First-principles data

PbAl2ZrO6 (space group No. 155) by PBE0@PBE => theoretical band gap 4.28 eV
Mn2PtAl3 (space group No. 47), magnetic configuration: parallel by HISS => theoretical band gap 0.00 eV
bismuth disulfide (space group No. 12), under uniaxial strain of +0.8% in the [001] direction by HSE06+D3(BJ) => theoretical band gap 1.73 eV [measured: unstrained BiS2 (C2/m): optical gap 1.1 eV (at an unstated temperature, by UV-Vis-NIR spectroscopy)]
Ti10TaNb (space group C2/m), +1.2% biaxial strain in the (001) plane by HSE06 hybrid DFT => theoretical band gap 0.00 eV
wurtzite cadmium selenide, under +6.75% shear between [11-20] and [0001] by PBE0-1/3 => theoretical band gap 2.60 eV [measured: unstrained CdSe (hexagonal, P63mc): band gap 1.7 eV]
C12H6S6 (space group No. 15) by B3LYP => theoretical band gap 2.11 eV
Fe5Ga (space group P4/mmm), on the lattice of Fe5Si by PBEsol+DMFT => theoretical band gap 0.00 eV
BaZn2Bi2 (space group No. 164) by HSE06 hybrid DFT => theoretical band gap 0.00 eV
YPd2Sb (space group Fm-3m) by mBEEF => theoretical band gap 0.00 eV
Pb4CdS3Se2 (space group I4/mmm), +2.4% uniaxial strain along [001], other dimensions held by evGW0@r2SCAN => theoretical band gap 0.99 eV
Ge6H22N2O6P2 (space group No. 14) by GW (G0W0@r2SCAN) => theoretical band gap 6.15 eV
BAl3P2As2 (space group No. 35) by r2SCAN meta-GGA => theoretical band gap 0.95 eV
InGaAl5Sb7 (space group No. 160) by TASK => theoretical band gap 0.99 eV
C50H56F4N4S2 (space group No. 2) by HSE06+D3(BJ) => theoretical band gap 0.74 eV
alpha-Zn2V2O7 (space group C2/c) by AK13 => theoretical band gap 2.65 eV
C4H3N3 (space group No. 7) by DFT-LDA => theoretical band gap 4.22 eV